Computed values

1. GaN (gallium nitride): SevenNet-0+D3(BJ) (machine-learned potential) volume per atom 12 A^3/atom; vs lab value: volume 11.52 Å³/atom (diffraction)
2. cubic Hg₂NaSr in No. 225: PET-OMat-S (machine-learned potential) volume per atom 30 A^3/atom
3. WMoP2Sb2 in Cm: r2SCAN volume per atom 18 A^3/atom
4. rhombohedral HgSSeZn in No. 160, (1+1) SL: LDA volume per atom 23 A^3/atom
5. Cd2Zn2TeSe2S in R3m, 2 + 2 superlattice: Stillinger-Weber (force field) volume per atom 26 A^3/atom
6. rhombohedral AgTaO₃ (silver tantalate) in No. 167: r2SCAN volume per atom 12 A^3/atom; vs lab value: AgTaO3 (R3c): volume 12.10 Å³/atom (diffraction)
7. AgPb in P4/nmm, 2 + 2 superlattice: PET-OMat-S (machine-learned potential) volume per atom 25 A^3/atom
8. rhombohedral Li₂NbO₆Ta in No. 146, (1+1) SL: PBEsol volume per atom 11 A^3/atom
9. hexagonal GeMoSiTi in No. 187, (4+4) SL: r2SCAN volume per atom 15 A^3/atom
10. hexagonal ordered Al₀.₅Ga₀.₅N in No. 187, (3+3) SL: PBE volume per atom 11 A^3/atom
11. rutile (titanium dioxide): LDA volume per atom 10 A^3/atom; vs lab value: volume 10.41 Å³/atom (diffraction)
12. orthorhombic CoFe₂Ni₂Pt₃ in No. 25: SevenNet-0 (machine-learned potential) volume per atom 13 A^3/atom
13. trigonal AlGa₄InP₆ in No. 156, (1+1) SL: MACE-MPA-0 (machine-learned potential) volume per atom 22 A^3/atom
14. antifluorite sodium selenide: PBEsol+D3(BJ) volume per atom 24 A^3/atom; vs lab value: volume 26.31 Å³/atom (diffraction)
15. Ba2Bi in I4/mmm: PBEsol volume per atom 43 A^3/atom
16. trigonal C₂SSeZr₄ in No. 164, (2+2) SL: PBEsol volume per atom 15 A^3/atom
17. orthorhombic CNNbTa in No. 25, (2+2) SL: PBE volume per atom 11 A^3/atom
18. hexagonal ordered Hf₀.₅Zr₀.₅C in No. 187: LDA volume per atom 12 A^3/atom
19. orthorhombic GeSi₄Sn in No. 51, (2+2) SL: PET-OMat-S (machine-learned potential) volume per atom 23 A^3/atom
20. CoZnOSe in P3m1: SevenNet-l3i5 (machine-learned potential) volume per atom 17 A^3/atom
21. tetragonal Pb₂SSeSn₂Te₂ in No. 123, (2+2) SL: LDA volume per atom 29 A^3/atom
22. orthorhombic InSSeTa in No. 26, (2+2) SL: MACE-MPA-0 (machine-learned potential) volume per atom 23 A^3/atom
23. Al4N2PAs in Pm: PBEsol volume per atom 15 A^3/atom
24. orthorhombic Al₄NiRhRu₂ in No. 25: PBEsol volume per atom 13 A^3/atom